DFT results

| Crystal | Space group | System | experiment | Theory | Formation enthalpy [eV per atom] |
|---|---|---|---|---|---|
| AlHf<sub>3</sub>C<sub>4</sub> | Pm-3m, No. 221 | - | - | DFT-r2SCAN | -0.6 |
| Ta<sub>2</sub>YN<sub>4</sub> | Cmcm, No. 63 | - | - | DFT-r2SCAN | -1.6 |
| alpha-Zn3(PO4)2 | C2/c | - | Zn3(PO4)2 (phase not stated): formation enthalpy = -2892 kJ/mol (298 K) | DFT-HSE06 | -2.1 |
| Zn<sub>5</sub>La | P6/mmm, No. 191 | - | formation enthalpy = -188.4 kJ/mol (powder, 298 K, solution calorimetry in liquid tin) | DFT-r2SCAN | -0.3 |
| LaPdSn | P-62m | - | - | DFT-r2SCAN | -1.0 |
| KAg3TeSe | P-1 | - | - | r2SCAN+rVV10 | -0.4 |
| InCdSbTe | Pmm2, No. 25 | - | - | HSEsol | -0.3 |
| MnGeO<sub>3</sub> ilmenite | - | - | - | DFT-r2SCAN | -1.9 |
| V<sub>2</sub>ThCaO<sub>8</sub> | I-4m2, No. 119 | - | - | DFT-HSE06 | -3.1 |
| Ca<sub>2</sub>SiO<sub>4</sub> | Imma, No. 74 | - | Ca2SiO4 (monoclinic, P21/c): formation enthalpy = -2308 kJ/mol | DFT-r2SCAN | -3.2 |
| CuGeAsSe | R3m | - | - | r2SCAN+rVV10 | -0.2 |
| Sr22Nb10O47 | P1 | - | - | r2SCANh | -3.1 |
| ZnAs | Pbca, No. 61 | - | - | r2SCAN+rVV10 | -0.2 |
| YSb<sub>3</sub>Se<sub>6</sub> | P2<sub>1</sub>/m, No. 11 | NSP calculation | - | r2SCAN+rVV10 | -0.7 |
| Tl<sub>5</sub>Pd<sub>2</sub>Na<sub>5</sub> | C2/m, No. 12 | - | - | DFT-r2SCAN | -0.1 |
| KCu2TaSe4 | Ama2 | - | - | DFT-r2SCAN | -0.9 |
| calcite-type InBO<sub>3</sub> | - | - | - | DFT-r2SCAN | -2.3 |
| GaV<sub>8</sub> | I4/mmm, No. 139 | - | - | DFT-r2SCAN | -0.1 |
| HfTiSe4 | P2/m | - | - | r2SCAN+rVV10 | -1.4 |
| Al<sub>2</sub>Zn<sub>5</sub>S<sub>8</sub> | I-4m2, No. 119 | - | - | r2SCAN+rVV10 | -1.1 |
| Pt<sub>8</sub>PrP<sub>2</sub> | C2/m, No. 12 | - | - | DFT-r2SCAN | -0.7 |
| Co<sub>2</sub>K<sub>6</sub>O<sub>7</sub> | P2<sub>1</sub>/c, No. 14 | - | - | r2SCAN+U | -1.5 |
| Ag<sub>3</sub>AsO<sub>4</sub> | P-43n, No. 218 | - | formation enthalpy = -634 kJ/mol (powder, 298 K, tabulated standard enthalpy) | DFT-r2SCAN | -0.7 |
| ordered Cd<sub>0.5</sub>Zn<sub>0.5</sub>Te | R3m, No. 160 | - | - | r2SCAN+rVV10 | -0.5 |